Calculations on Rh2LaP2 in P3221 with HSE06 yield an average DOS within approximately ±0.4 eV of the Fermi level of 0.459 states/eV per atom. With MS-PBEl, we obtain for the point defect Hf_La (3-fold site) in ZnRu2La5 in Fmmm (1 in 20) (remark: doubtful: it includes the strain energy of another functional's geometry) an energy of substitution of 0.50 eV. With PBEsol, we obtain for a film with its surfaces parallel to the (110) planes of Pt5Rh4 (about 12 Å thick ({100} on the underlying cubic axes), with Ni for the outermost Pt) a mean nearest-neighbour (NN) spacing of 2.584 Å, a vertical height h between the lowest and highest atoms of 9.322 Å and a shortest interatomic distance between a substituted site and the remainder of the film of 2.498 Å. With r²SCAN+SOC, we obtain for the point defect v_Rh^× (site 1 of 2) in Al5PdRh4 in P4/mmm (40-atom cell, from the pure elements) (remark: doubtful: it includes the strain energy of another functional's geometry) a formation energy E_f of 2.33 eV. With PBEsol, we obtain for the point defect As_Sn in A15 SnTa3 (1 in 8) an average DOS within approximately ±0.4 eV of the Fermi level of 0.915 states/eV per atom. With PBEsol, we obtain for Pb6STe5(10-10) in P-3m1 (11.7 Å film) a specific surface energy of 0.43 J/m². Calculations on the point defect Ta_Nb (site 8 of 8) in ordered NbAs0.375P0.625 in Pmm2 (6.25% Ta) with r²SCAN+SOC yield an average DOS within approximately ±0.4 eV of the Fermi level of 0.240 states/eV per atom. Calculations on the point defect Nb_In (site 2 of 2) in monoclinic VInO4 in C2/m (1 in 4) with PBEsol yield a cell spin magnetic moment of 2 Bohr magnetons and a largest atomic spin magnetic moment of 0.383 Bohr magnetons. With PBEsol+U+D4, we obtain for a 2D form of UB2O6 in C2/c (2 layers) a cleavage energy of 0.34 J/m². With HSE06, we obtain for PbFrCO3F(11-20) in P-6m2 (10.8 Å film) a mean nearest-neighbour (NN) spacing of 1.874 Å, a geometric slab thickness excluding atomic radii of 10.63 Å and a closest atom–atom distance of 1.249 Å. With PBEsol, we obtain for Ca2Nb3O8 in C2/m (remark: doubtful: a missing or small moment may come from starting with too little spin, or none) an average DOS within approximately ±0.4 eV of the Fermi level of 0.290 states/eV per atom. With PET-OMat-S (machine-learned potential), we obtain for the point defect v_Zn^× in ZnKSb in P-6m2 (24-atom cell, from the pure elements) a formation energy E_f of 1.20 eV. Calculations on a sheet of TaNi2S3 in P21/m (1 layer) with rev-vdW-DF2 yield a formation energy from the elements of -0.68 eV atom⁻¹. With HSE06, we obtain for the point defect Ta_W^× (6-fold site) in MoW2TaAs6 in Cm (30-atom cell) an average DOS within approximately ±0.4 eV of the Fermi level of 0.325 states/eV per atom. With r²SCAN+D4, we obtain for InAuCa(100) in Pnma (3.6 Å film) (remark: doubtful) an average DOS within approximately ±0.2 eV of the Fermi level of 0.541 states/eV per atom. Calculations on the point defect In_Y in YB6 in Pm-3m (1 in 8) with SevenNet-0 (machine-learned potential) yield an energy of substitution of 4.06 eV. With r²SCAN+SOC, we obtain for the point defect Zn_i^× in SnGa3Zn4La2 in P-4m2 (30-atom cell, from the pure elements) (remark: doubtful: it includes the strain energy of another functional's geometry) a formation energy E_f of 2.18 eV. With r2SCAN, we obtain for VMnRbCl6(11-20) in P312 (6.3 Å film) a specific surface energy of 0.13 J/m². Experiment gives MnGe (P213) an ordered moment of 1.81 μB (B20, for Mn, neutron powder diffraction). With r2SCAN, we obtain for MnGe in P213 an average DOS within approximately ±0.4 eV of the Fermi level of 0.520 states/eV per atom, a DOS spin polarization near E_F of -18.05 % and a largest atomic spin magnetic moment of 2.860 Bohr magnetons. Calculations on Sn3Si11 in I-4m2 with HSE06 yield a calculated largest spacing between adjacent energy levels near the Fermi level of 0.526 eV and a calculated energy gap between occupied and unoccupied states of 0.526 eV. Calculations on WNbHfC3(11-20) in P3m1 (6.3 Å film) with r2SCAN yield a specific surface energy of 3.08 J/m². With LDA, we obtain for the point defect v_Se^× (site 3 of 5) in ordered Zr0.2Ti0.8Se2 in P-3m1 (45-atom cell) an average DOS within approximately ±0.4 eV of the Fermi level of 0.465 states/eV per atom. With r²SCAN+D4+SOC, we obtain for Al3CuAg4(110) in P2/m (7.4 Å film) an average DOS within approximately ±0.2 eV of the Fermi level of 0.326 states/eV per atom. With PBEsol, we obtain for TiRuCoGe in F-43m a cell parameter a of 5.911 Å, a theoretical density of 9.021 g/cm^3, a mean nearest-neighbour (NN) spacing of 2.560 Å and a closest atom–atom distance of 2.560 Å. Calculations on Hf substituting for Ta in 2H-TaS2 in P63/mmc (12.5% Hf) with r²SCAN+D3(BJ) (remark: doubtful: the cells may differ in a second way, such as a distortion that only some of them made, so their differences needn't come from the stated change) yield an average DOS within approximately ±0.4 eV of the Fermi level of 0.514 states/eV per atom. With PBEsol, we obtain for V4W3 in C2/m an average DOS within approximately ±0.4 eV of the Fermi level of 1.001 states/eV per atom. Calculations on Pt3Mo(110) in Pmmm (4.5 Å film) with HSEsol yield an average DOS within approximately ±0.2 eV of the Fermi level of 0.557 states/eV per atom. Calculations on Ir2RhTe6 in C2/m with TASK yield a calculated bandgap of 0.00 eV. With LDA, we obtain for the (11-20) surface of CsMgTlCl6 in P312 (9.9 Å film) a conduction band minimum below the vacuum level of 5.23 eV. Calculations on a neutral Al-on-Cr antisite (next to 10 Al and 4 Cr) in CrAl in Pnma (32-atom cell) with MN12-SX (remark: doubtful: the moment doesn't fit the electron count, so bands are partly filled on this k-mesh) yield a calculated energy gap between occupied and unoccupied states of 0.000 eV, a cell spin magnetic moment of 2 Bohr magnetons and a largest atomic spin magnetic moment of 3.138 Bohr magnetons. Calculations on the point defect Nb_Pd in delafossite CoPdO2 in R-3m (1 in 7) with PBEsol yield an energy of substitution of -1.54 eV. Calculations on a 2D form of CdV2Cl6 in C2/m (1 layer) with HSE06 (remark: not the ground state) yield a calculated bandgap of 3.60 eV.